r²SCAN gives SnTi3Se8 (space group P-4) an electron effective mass of 1.74 mₑ.
PET-OMat-S (machine-learned potential) gives Cd2HgSTe2 (space group No. 156) a Hill-averaged shear modulus GH of 14.06 GPa, an aggregate Young's modulus Y (VRH) of 37.54 GPa, an elastic tensor component C11 of 59.64 GPa, an elastic tensor component C12 of 27.48 GPa, an elastic tensor component C13 of 24.97 GPa and an elastic tensor component C33 of 66.12 GPa.
PBE predicts that potassium aluminium tetrafluoride (space group No. 119) (under +1.5% shear between [100] and [001]) has a calculated Eg^dir of 6.430 eV.
PBEsol predicts that Co2LaCeSi2 (space group No. 99) ((001)-plane biaxial strain: -0.5%) has an electronic DOS in a window of about ±0.2 eV centered on the Fermi energy of 1.295 states/eV per atom, a DOS spin polarization near EF of 73.75 %, a maximum spin magnetic moment on a single atom of 0.498 μ_B, a ΔE vs. the undeformed cell of 0.378 meV per atom and an avg. in-plane stress (+ = tension) of -0.653 GPa.
SevenNet-l3i5+D3(BJ) (machine-learned potential) predicts that TaAlPb2O6 (space group No. 123) (remark: without LO-TO splitting) has a highest Γ-point phonon frequency of 725 cm-1.
Measurements on Ru (hcp, P63/mmc) find a shear modulus of 173 GPa (298 K, annealed) and a Young's modulus of 422 GPa. PBE gives face-centered cubic elemental ruthenium an electronic DOS in a window of about ±0.2 eV centered on the Fermi energy of 1.114 states/eV per atom, a mean magnitude of the group velocity on the Fermi surface of 6.676 10⁵ m/s, a Hill-averaged shear modulus GH of 191.9 GPa, an aggregate Young's modulus Y (VRH) of 476.9 GPa, an elastic tensor component C11 of 479.1 GPa and an elastic tensor component C12 of 223.2 GPa.
PBEsol gives Cd4Mg2Se3Te3 (space group No. 156) a calculated band gap of 0.52 eV.
In experiments on MgNaAs (P4/nmm), the volume is 23.18 Å³/atom (diffraction). PET-OMAD-S (machine-learned potential) gives MgNaAs (space group No. 129) an atomic volume of 22.8 Å^3/atom.
Experimentally, Cu (Fm-3m) has a shear modulus of 44.1 GPa (fcc, polycrystal, annealed bar), a Young's modulus of 125 GPa (fcc, 298 K), a C11 of 169 GPa (cubic, single crystal, 298 K, adiabatic), a C12 of 122.1 GPa (fcc), a C44 of 75.3 GPa (fcc, single crystal, 298 K) and a Poisson's ratio of 0.35 (fcc, 293 K). BLYP predicts that copper (space group No. 225) (remark: doubtful) has a Hill-averaged shear modulus GH of 37.68 GPa, an aggregate Young's modulus Y (VRH) of 102.1 GPa, an elastic tensor component C11 of 145.3 GPa, an elastic tensor component C12 of 102.6 GPa, an elastic tensor component C44 of 55.10 GPa and a Poisson's ratio from the Hill-averaged bulk and shear moduli of 0.354.
PBE predicts that KBr (space group Pm-3m) (on the lattice of TlBr) has a mean NN distance of 3.503 Å and an average nearest-neighbor distance at the 8-coordinate K site of 3.503 Å.
In the lab, unstrained ZnSe (F-43m) shows a band gap of 2.67 eV (300 K, direct). PBE+D4 predicts that zinc monoselenide (space group No. 160) ((0001) biaxial strain, ε∥ = +1.5%, ε⊥ = 0) has a calculated Eg^dir of 1.193 eV.
AM05 predicts that VMnAs2 (space group No. 164) has a magnetic moment per atom of 0.67 μB per atom.
r²SCAN gives an atomically thin sheet of Mo3Se5Te (remark: doubtful) an E_vac − E_CBM of 3.82 eV.
PBE predicts that PtNi2 (space group I4/mmm) has an electronic DOS in a window of about ±0.2 eV centered on the Fermi energy of 1.527 states/eV per atom, a mean magnitude of the group velocity on the Fermi surface of 2.923 10⁵ m/s, a DOS spin polarization near EF of -67.08 % and a maximum spin magnetic moment on a single atom of 0.719 μ_B.
WC predicts that Li2TaSbO6 (space group R3) has an electron effective mass of 0.70 mₑ.
PET-OMat-S (machine-learned potential) gives Cu3Co4 (space group No. 156) (under +4.5% shear between [1-100] and [11-20]) a ΔE vs. the undeformed cell of 5.039 meV per atom and a shear component of the stress tensor of 3.178 GPa.